Calculated properties

Task: estimate the rev-vdW-DF2 result for an InSb-I(110) slab (d_slab = 13.8 Å) (remark: doubtful: it includes the strain energy of another functional's geometry).
Answer: surface energy σ 0.48 J m-2

Q: What does DFT-PBEsol give for the (11-20) surface of InGaTe2 in R-3m (6.4 Å film) (remark: doubtful)?
A: The shortest interatomic distance d_min is 2.601 Å.

Task: estimate the DFT-r2SCAN result for an IrPtGeSi(100) slab in Pmn21 (d_slab = 3.6 Å).
Answer: computed band gap 0.00 eV

Task: estimate the PBE+D3(BJ) result for Sb2STe2 in R3m.
Answer: heat of formation -0.17 eV atom⁻¹

Q: What does DFT-PBEsol give for ZnMn2O4 in I41/amd (remark: not the ground state)?
A: The lattice parameter a is 5.688 Å and the cell parameter along the c axis is 9.289 Å.
When it is measured, a = 8.077 Å (tetragonally distorted spinel).

Task: estimate the HSEsol result for AlBN2 in P-6m2.
Answer: computed band gap 4.20 eV

Task: estimate the DFT-PBEsol result for a Ru2PtNi(010) slab in Cm (d_slab = 4.0 Å).
Answer: average nearest-neighbor distance 2.470 Å, geometric slab thickness excluding atomic radii 2.653 Å and shortest interatomic distance d_min 2.362 Å

Q: What does PBE+D3 give for CsHF2 in I4/mcm?
A: The computed band gap is 6.49 eV.

Q: What does DFT (LDA) give for a Mg4AlSb(11-20) slab in R-3m (d_slab = 7.0 Å)?
A: The density of states within about 0.2 eV of the Fermi energy is 0.444 states/eV per atom.

Task: estimate the DFT-r2SCAN result for MgSiP2 in R-3m.
Answer: computed band gap 0.00 eV
In experiments on MgSiP2 (chalcopyrite, I-42d), the band gap is 2.34 eV (UV-vis-NIR transmittance).

Task: estimate the DFT (LDA) result for an ordered W0.5Mo0.5Si2(100) slab in C2/m (d_slab = 7.8 Å) (remark: doubtful: it includes the strain energy of another functional's geometry).
Answer: surface energy σ 2.70 J m-2

Task: estimate the DFT (LDA) result for Se substituting for As in Y2AsBr3 in P4/mmm (1 in 4).
Answer: substitution energy -1.79 eV

Q: What does DFT (LDA) give for a sheet of beta-GaS in P63/mmc (1 layer)?
A: The CBM depth below vacuum is 3.94 eV.

Q: What does DFT-PBE give for ZnCd2Sb2P4 in P-42m?
A: The density is 4.672 g/cm3, the average nearest-neighbor distance is 2.610 Å, the lattice parameter a is 6.239 Å, the cell parameter along the c axis is 6.005 Å, the average distance from Zn to its 4 nearest neighbors is 2.538 Å and the average distance from Cd to its 4 nearest neighbors is 2.728 Å.

Q: What does HSE06@PBE give for the neutral O_i defect in alpha-Bi2SeO5 (supercell of 32 atoms)?
A: The computed largest spacing between adjacent energy levels near the Fermi level is 4.066 eV and the computed electronic gap between occupied and empty levels is 4.066 eV.

Task: estimate the PBE+D3(BJ) result for a two-dimensional crystal of TaS2 in R-3m (2 layers thick).
Answer: density of states within about 0.2 eV of the Fermi energy 0.483 states/eV per atom

Q: What does DFT-r2SCAN give for fluorite-type SrCl2 in Fm-3m?
A: The heat of formation is -2.86 eV atom⁻¹.
In experiments on it, the formation enthalpy is -828.9 kJ/mol (cubic, 298 K).

Q: What does DFT-PBE give for the neutral V_O defect (site 3 of 3) in NaLiTaNbO6 in C2 (vs. pure elements, 30 atoms/cell)?
A: The energy of formation is 5.48 eV.

Q: What does DFT-r2SCAN give for the (010) surface of MgCd4STe4 in Cm (6.9 Å film)?
A: The surface energy σ is 0.33 J m-2.

Task: estimate the DFT-PBEsol result for a corundum V2O3(0001) slab (d_slab = 9.5 Å).
Answer: net magnetic moment μ 0.52 μB per atom

Q: What does MACE-MPA-0 (machine-learned potential) give for the neutral Nb_Al defect in AlNbO4 in Pbcn (vs. pure elements, 48 atoms/cell)?
A: The energy of formation is 0.76 eV.

Task: estimate the PET-MAD-S 1.6 (machine-learned potential) result for the Ti_Ta defect in ZrTaC2 in R-3m (1 out of 7).
Answer: substitution energy -0.66 eV

Task: estimate the DFT (LDA) result for a scheelite ZrGeO4(001) slab (d_slab = 7.9 Å).
Answer: VBM depth below vacuum 7.81 eV

Task: estimate the TPSS result for C substituting for B in TiCrB4 in P6/mmm (25% C).
Answer: density of states within about 0.4 eV of the Fermi energy 0.350 states/eV per atom, spin polarization near EF 49.81 %, total spin moment ms of the cell 2.891 μ_B and largest atomic spin magnetic moment 2.550 μ_B

Q: What does rev-vdW-DF2 give for a two-dimensional crystal of MnNiCl2I2 in Cm (1-layer-thick film)?
A: The heat of formation is -0.63 eV atom⁻¹.

Q: What does HSE06@PBE give for the neutral N_i defect in ordered Ga0.5Al0.5N in C222 (-1.5% biaxial strain in the (110) plane (cubic {100}), 32-atom supercell)?
A: The computed electronic gap between occupied and empty levels is 1.769 eV, the total spin moment ms of the cell is 1 μ_B and the largest atomic spin magnetic moment is 0.158 μ_B.

Task: estimate the HSE06@PBE result for a two-dimensional crystal of ordered GeS0.5Se0.5 in Pm (1-layer-thick film).
Answer: CBM depth below vacuum 3.08 eV

Q: What does PET-MAD-S 1.6 (machine-learned potential) give for tetragonal SiS2?
A: The heat of formation is -0.77 eV atom⁻¹.
In experiments on SiS2 (Ibam), the formation enthalpy is -0.88 eV/atom (298 K, thermochemical tables).

Task: estimate the DFT-r2SCAN result for the neutral V_Si defect in CsCl-type SiRu in Pm-3m (supercell of 32 atoms).
Answer: density of states within about 0.4 eV of the Fermi energy 0.239 states/eV per atom

Q: What does DFT-PBEsol give for the neutral V_Ta defect in TaNbN in P31m (supercell of 27 atoms)?
A: The density of states within about 0.4 eV of the Fermi energy is 0.389 states/eV per atom.

Q: What does DFT-PBE give for a neutral C vacancy in Si2CGe in P-4m2 (32-atom cell)?
A: The density of states within about 0.4 eV of the Fermi energy is 0.270 states/eV per atom.

Task: estimate the DFT-PBEsol result for the Sb_Sn defect (next to 4 Si) in ordered Sn0.2Ge0.2Si0.6 in Cm (1 out of 6).
Answer: lattice parameter a 13.26 Å, b 4.047 Å, cell parameter along the c axis 9.849 Å, average of the 4 shortest interatomic distances from the doping site 2.602 Å and relative change in mean atomic volume -0.102 %